Simulation summary

rhombohedral InSe, ε_[1-100] = +3%, uniaxial by PET-OMAD-S+D3(BJ) (machine-learned potential) => E_strained − E_unstrained 3.860 meV per atom, uniaxial tensile stress (negative in compression) 1.520 GPa
TaNbZn2 (P4/mmm) by TPSS => mean atomic volume 15.6 Å³ per atom
ordered Si0.75Ge0.25 (#12) by HSE06 => calculated min. direct gap 1.168 eV
Cu5Pd (R32) by PBEsol (remark: without LO-TO splitting) => highest-frequency Γ mode without LO–TO splitting 256 1/cm
ordered InAs0.2Sb0.8 (#160) by SG4 => mean density of states in a window of roughly ±0.2 eV centred on EF 0.049 states/eV per atom
Nb7Au (P4/mmm) by GFN1-xTB (tight binding) => mean atomic volume 17.9 Å³ per atom
GaB3As3Sb (P3m1) by r2SCAN (remark: doubtful: the gap is so narrow that the bands may be inverted) => hole effective mass mh* harmonically averaged over directions 0.240 mₑ
NaLaSe2 (#166) by PET-OMat-S (machine-learned potential) => direction-averaged lattice contribution to the thermal conductivity at 300 K 2.453 W/mK, in-plane (⊥ c) lattice thermal conductivity at 300 K 3.159 W/mK, c-axis lattice thermal conductivity at 300 K 1.043 W/mK, average κL at 300 K (isotopically pure) 2.477 W/mK
RbCdAsF6 (#149) by PBEsol (remark: doubtful) => hole effective mass mh* harmonically averaged over directions 6.097 mₑ
Y2ScIn2 (#71) by HSE06 => mean density of states in a window of roughly ±0.2 eV centred on EF 0.764 states/eV per atom
Na2SiSeO6 (#146), under biaxial strain of +2.25% in the (11-20) plane, other dimensions fixed by r2SCAN0 => calculated VBM–CBM gap 6.27 eV
NaSbOCl4 (#12) by r2SCAN+D3(BJ) => ⟨ε∞⟩ 3.235, isotropically averaged refractive index n(λ → ∞) 1.799
BeZn4Se5 (#119) by r2SCAN => mean atomic volume 21.6 Å³ per atom
Mg2NiN2 (C2/m), +3% biaxial strain in the (001) plane, other dimensions held by r2SCAN => mean density of states in a window of roughly ±0.2 eV centred on EF 0.125 states/eV per atom, E_strained − E_unstrained 18.06 meV per atom, mean in-plane normal stress in the tension-positive convention 7.479 GPa
Cu2ZnSnS4 (#121), uniaxial [100] strain of +3%, laterally clamped by r2SCAN => E_strained − E_unstrained 5.621 meV per atom, uniaxial tensile stress (negative in compression) 2.967 GPa
ordered HfS1.5Se0.5 (#12) by rVV10 (remark: without LO-TO splitting) => highest-frequency Γ mode without LO–TO splitting 309 1/cm
WC-type NbN, -1% (10-10) biaxial strain by LDA => mean atomic volume 10.5 Å³ per atom [measured: unstrained NbN (P-6m2): volume 10.44 Å³/atom (diffraction)]
Ga5P2As3 (I-4m2) by PBEsol => lowest zone-center optical phonon frequency (negative if imaginary) 62.12 1/cm, direction-averaged lattice contribution to the thermal conductivity at 300 K 27.18 W/mK, in-plane (⊥ c) lattice thermal conductivity at 300 K 31.14 W/mK, average κL at 300 K (isotopically pure) 27.74 W/mK
ordered Si2.25Ge0.75N4 (#1) by LDA (remark: doubtful: it includes the strain energy of another functional's geometry) => ΔH_mix relative to Si3N4 (P31c) and Ge3N4 (P31c) 1.566 meV per atom
ZnAg (#166) by r2SCAN => mean atomic volume 15.7 Å³ per atom [measured: ZnAg (Pm-3m): volume 15.72 Å³/atom (diffraction)]
Sr4CdHgAs4 (Cm), +1% biaxial strain in the (001) plane, other dimensions held by HSE06 => mean distance to the closest neighbouring atom 2.900 Å, shortest Cd nearest-neighbour distance 2.715 Å, distance from cadmium to the furthest atom in its first coordination sphere 2.900 Å
Mg2YNbO6 (#146) by B1WC => calculated min. direct gap 5.298 eV
ordered In0.5Ga0.5S (#160) by r2SCAN+D3(BJ) => mean atomic volume 23.9 Å³ per atom
L12 AgCu3 (Pm-3m) by EAM (force field) => lowest zone-center optical phonon frequency (negative if imaginary) 118.2 1/cm
Mo2Ru3Ag2Rh (#38) by HSE06 => ΔEf 0.31 eV atom⁻¹
LaInSi (Pmmm) by HSE06 (remark: doubtful: it includes the strain energy of another functional's geometry) => ΔEf -0.60 eV atom⁻¹
ordered BaS0.5Te0.5 (#123) by HSE06 => calculated min. direct gap 2.532 eV
Ge2SiC (#115), ε_[110] = +0.75%, uniaxial by TASK => mean density of states in a window of roughly ±0.2 eV centred on EF 0.025 states/eV per atom
SrYScTe4 (#10) by r2SCAN => mean atomic volume 36.1 Å³ per atom
VPt (#123), -1% (001) biaxial strain by r2SCAN-L => calculated VBM–CBM gap 0.00 eV
CdRuF6 (R-3) by SevenNet-l3i5 (machine-learned potential) => C44 16.85 GPa, Poisson's ratio (Voigt–Reuss–Hill average) 0.241, polycrystalline longitudinal elastic wave velocity vl 2.748 km s⁻¹, polycrystalline shear wave velocity 1.606 km s⁻¹, Debye temperature from elastic constants 211.9 K
Al3Ga2Sb2As3 (#8), -1% (001) biaxial strain by r2SCAN => lowest zone-center optical phonon frequency (negative if imaginary) 55.76 1/cm